Calculations on BiNbMg4N6 (Cm) with HSE06 yield a calculated direct band gap of 2.777 eV.
With DD-r2SCANH, we obtain for rutile GeO2 (P42/mnm) (+3% shear strain between [001] and [100]) a calculated direct band gap of 4.688 eV. Experimentally, unstrained GeO2 (rutile, P42/mnm) has a band gap of 4.68 eV (10 K, optical absorption).
With LDA (VWN), we obtain for AlZnBO4 (I-4) a calculated direct band gap of 4.356 eV.
Calculations on CGe2Si5 (Pmm2) with GFN1-xTB (tight binding) (remark: doubtful: the gap is so narrow that the bands may be crossed or inverted) yield a calculated direct band gap of 0.026 eV.
With LAK, we obtain for Mg4GeS2O3 (Cm) a calculated direct band gap of 2.681 eV.
Calculations on ordered In0.6Ga0.4As (R3m) (fixed In3Ga2P5 cell) with HSE06 yield a calculated direct band gap of 0.906 eV.
With r2SCANh, we obtain for SnBaN2 (I-42d) a calculated direct band gap of 2.639 eV.
Calculations on MgS (P42/mnm) (-1% biaxial strain in the (110) plane) with r²SCAN yield a calculated direct band gap of 4.144 eV.
Calculations on CuAgHgSiTe4 (I-4) with HISS yield a calculated direct band gap of 1.009 eV.
Calculations on CuRbO2 (Cmcm) with DD-r2SCANH yield a calculated direct band gap of 4.766 eV.
Calculations on SnTe (Cmc2_1) with M06-SX yield a calculated direct band gap of 1.251 eV. Experiment gives SnTe (NaCl type, Fm-3m) a band gap of 0.18 eV (300 K).
Calculations on beta-V2O5 (under uniaxial strain of +2.4% in the [100] direction) with rVV10 yield a calculated direct band gap of 1.792 eV. In the lab, unstrained V2O5 (Pmmn) shows a smallest direct gap of 2.3 eV (powder, diffuse reflectance).
Calculations on MgCaTe2 (R-3m) with r2SCAN0 yield a calculated direct band gap of 4.284 eV.
With BLYP, we obtain for TiAg4Te4 (I-42m) ((110) plane strained biaxially by -3%) a calculated direct band gap of 1.040 eV.
With vdW-DF3-opt2, we obtain for Sr3As2 (P-3m1) a calculated direct band gap of 0.760 eV.
With evGW@r2SCAN, we obtain for BaSiP2O8 (C2/m) a calculated direct band gap of 8.911 eV.
With GGA-PBEsol, we obtain for ilmenite-type ZnTiO3 (R-3) a calculated direct band gap of 3.092 eV. Measurements on it find a band gap of 3.1 eV.
Calculations on WMgSe4 (C2/c) with HSE06 yield a calculated direct band gap of 0.729 eV.
With TM, we obtain for GaIn2YN4 (P-42m) a calculated direct band gap of 0.916 eV.
With optB88-vdW, we obtain for AlSiSe (R-3m) (on the lattice of AlSiS) a calculated direct band gap of 1.885 eV.
With DD-RSH-CAM, we obtain for KAgO2 (C2/m) a calculated direct band gap of 4.479 eV.
With revTPSS, we obtain for Bi2ScS4Br (C2/m) a calculated direct band gap of 2.158 eV.
With DD-RSH-CAM, we obtain for Ag2Sr2AsPO8 (Amm2) (under uniaxial strain of -2% in the [010] direction) a calculated direct band gap of 6.129 eV.
With HSEsol, we obtain for CdZnBe2Se4 (Pc) a calculated direct band gap of 3.204 eV.
With r2SCAN0+SOC, we obtain for Pb4CdSTe4 (R-3m) a calculated direct band gap of 0.983 eV.
Calculations on CdAs2 (Pna2_1) with HSE06 yield a calculated direct band gap of 1.619 eV.
With evGW0@r2SCAN, we obtain for Al4NAs2Sb (I-4) a calculated direct band gap of 1.013 eV.
Calculations on CdNaRbSe2 (I-4m2) with EV93 yield a calculated direct band gap of 1.761 eV.
With HSE06, we obtain for RuCaBa2Se6 (I4/m) (remark: doubtful) a calculated direct band gap of 1.159 eV.
With WC, we obtain for Ag2VPO6 (C2/m) a calculated direct band gap of 1.853 eV.
Calculations on ordered In0.5Al0.5P (P-4m2) (+3% biaxial strain parallel to (001), zero out-of-plane strain) with evGW0@PBEsol yield a calculated direct band gap of 2.158 eV. Experiment gives In0.5Al0.5P (alloy, F-43m) a smallest direct gap of 2.69 eV (film, 5 K).
Calculations on TiS3 (Cmcm) ((010) plane strained biaxially by -1.5%) with rVV10 yield a calculated direct band gap of 0.207 eV. In the lab, unstrained TiS3 (P21/m) shows a band gap of 0.9 eV (77 K, photocurrent spectroscopy).